DFT results

Formula, Symmetry, Case, measured, Method, Remark, Result
BaSr3SeTe3, Amm2, biaxially strained by -2% in the (010) plane, -, PBEsol, doubtful, average electron effective mass 0.34 m0
PbAs2O2F8, P-1, -, -, rev-vdW-DF2, -, E_f -1.92 eV/atom
NbPtS2Se2, Pm, pressure: 1 GPa, -, HSE06+D3(BJ), -, computed band gap 0.00 eV
Ge3Cl2Br4, P-3m1, biaxially strained by +1.2% in the (0001) plane, -, HSE06, -, computed band gap 3.07 eV
alpha-quartz SiO2, P3121, -, volume = 12.58 Å³/atom (diffraction), PBEsol, -, mean atomic volume 12.9 Å³/atom
Zr2Nb2AlGa, P4mm, -, -, r2SCAN, -, mean atomic volume 19.2 Å³/atom
WMo2Se6, P-6m2, biaxially strained by -1.5% in the (0001) plane, -, rev-vdW-DF2, -, computed band gap 0.96 eV
In6MoO12, R-3, -, -, PBEsol+DMFT, -, computed band gap 3.03 eV
FeRu4In5, P4/mmm, -, -, v2-sregTM, -, net spin moment 0.23 μ_B/atom
HfB12, Fm-3m, -, -, HSE06, -, computed band gap 0.00 eV
Sr2HfNiO6, P4/mmm, "-2.25% (110) biaxial strain, out-of-plane dimension fixed", -, PBEsol, "doubtful: the average over energy may be far from the value at the Fermi level itself, and can even change the other way", electronic density of states near the Fermi level (within about 0.2 eV) 0.806 states/eV per atom
CaPb2Hf3O9, Cmmm, at 4.5 GPa, -, evGW@r²SCAN, -, computed band gap 3.93 eV
In4AlN3As2, Cm, -2% uniaxial deformation along [010], -, PBEsol, -, mean atomic volume 18.3 Å³/atom
C6H4BrNO, P21/c, pressure: 2 GPa, -, MGGAC, -, computed lowest direct bandgap 3.210 eV
C4H4N8, P21/c, pressure: 6 GPa, -, r²SCAN+D3(BJ), without LO-TO splitting, highest optical phonon frequency at Γ 3338 cm⁻¹
C16H6S6, C2/c, pressure: 1.5 GPa, "C16H6S6 (C2/c) at ambient pressure: volume = 12.73 Å³/atom (160 K, diffraction)", PET-MAD-S 1.6+D3(BJ) (machine-learned potential), -, mean atomic volume 11.6 Å³/atom